Simulation summary

- In3AlSb2As2 (P2221): r2SCAN+rVV10 volume per atom 30 Å^3/atom
- C31Si33 (Pm, No. 6), start: r²SCAN: GW (G₀W₀@r2SCAN) computed band-gap energy 2.4 eV
- Sb8Te9 (R-3m, No. 166): r2SCAN+rVV10 formation energy from the elements -0.1 eV atom⁻¹
- AlLaSiZn2 (Imm2, No. 44): r2SCAN+rVV10 mass per unit volume 5.72 g/cm3, E_hull (compound itself excluded from the hull) 1 meV/atom, atomisation energy per atom 3.74 eV atom⁻¹, DOS(EF) 0.24 per eV per atom
- Co4Mn2Sb3Ti (I-4m2, No. 119): DFT (r2SCAN) mass per unit volume 8.24 g/cm3, E_hull (compound itself excluded from the hull) 41 meV/atom, atomisation energy per atom 4.05 eV atom⁻¹, DOS(EF) 0.30 per eV per atom
- CsIO6Sb4 (P6/mmm, No. 191): DFT (r2SCAN) net spin moment 0.0 μB per atom
- ordered Ta0.5Nb0.5N (P-6, No. 174), (10-10) surface: DFT (r2SCAN) γ_surf 3.1 J m⁻²
- GeLaPt (I41md, No. 109): DFT-PBEsol bulk modulus B0 111 GPa [experiment: bulk modulus = 144 GPa (tetragonal, non-centrosymmetric ordered alpha-ThSi2 type, 300 K, high-pressure synchrotron powder XRD)]
- Cd2RuCl6 (C2/m), (001) surface: r2SCAN+rVV10 ionisation energy 5.7 eV
- GaMgNO (Pca21, No. 29): DFT (r2SCAN) bulk modulus B0 154 GPa
- I6Na2Pa (Pnnm, No. 58): hybrid DFT (HSE06) computed lowest direct bandgap 3.25 eV, computed energy gap including spin-orbit interaction 3.04 eV
- SV5W4 (Amm2, No. 38): DFT-PBEsol bulk modulus B0 244 GPa
- Ag3VS4 (P-43n): r2SCAN+rVV10 mass per unit volume 5.07 g/cm3, E_hull (compound itself excluded from the hull) 57 meV/atom, atomisation energy per atom 3.76 eV atom⁻¹
- CuO3Y (P63/mmc, No. 194): r2SCAN+U mass per unit volume 5.43 g/cm3, E_hull (compound itself excluded from the hull) 110 meV/atom, DOS(EF) 0.10 per eV per atom
- m-HfO2: r2SCAN+rVV10 net spin moment 0.0 μB per atom
- BNbO4 (I41/amd, No. 141): hybrid DFT (HSE06) formation energy from the elements -2.7 eV atom⁻¹
- Rb12AgU5Br36 (P-1): r2SCAN+U volume per atom 37 Å^3/atom
- Ti31S32 (Cm): DFT (r2SCAN) net spin moment 0.0 μB per atom
- Si (P-31m): DFT (r2SCAN) volume per atom 21 Å^3/atom [experiment: Si (Fd-3m): volume = 20.02 Å³/atom (diffraction)]
- Ca2S4Sn (Pbam, No. 55): hybrid DFT (HSE06) computed band-gap energy 1.7 eV [experiment: Ca2S4Sn (orthorhombic): band gap = 2.32 eV]
- CSi (P-3m1, No. 164), (01-13) surface: DFT (r2SCAN) work function Φ 5.3 eV [experiment: CSi (phase not stated): work function = 3.5 eV (effective Richardson value, thermionic emission)]
- ClLaMoO4 (P21/c, No. 14): DFT (r2SCAN) volume per atom 16 Å^3/atom
- Ca4SiTe2 (Cc, No. 9): DFT (r2SCAN) net spin moment 0.0 μB per atom
- MgS2O7 (Pa-3): DFT (r2SCAN) mass per unit volume 2.37 g/cm3, E_hull (compound itself excluded from the hull) 74 meV/atom, atomisation energy per atom 4.47 eV atom⁻¹
- CaGa2O4 (P21/c, No. 14), (1 0 -1) surface: DFT (r2SCAN) γ_surf 1.2 J m⁻²
- Al3TiZr2 (R-3m, No. 166): DFT (r2SCAN) bulk modulus B0 117 GPa
- Cu4Pd2Pt (P-1, No. 2): DFT (r2SCAN) formation energy from the elements -0.1 eV atom⁻¹
- B3Ir3Ni2 (Imm2, No. 44): DFT (r2SCAN) bulk modulus B0 304 GPa
- PtTi5O12 (F222): r2SCAN+U mass per unit volume 4.98 g/cm3, E_hull (compound itself excluded from the hull) 66 meV/atom
- Sr2IrO4 (I41/acd): DFT (r2SCAN) volume per atom 14 Å^3/atom [experiment: volume = 13.89 Å³/atom (diffraction)]
- Co2Pd2Ta3 (I4/mmm, No. 139): DFT (r2SCAN) net spin moment 0.0 μB per atom
- CoSc2O4 (Fd-3m): r2SCAN+U+rVV10 computed lowest direct bandgap 3.69 eV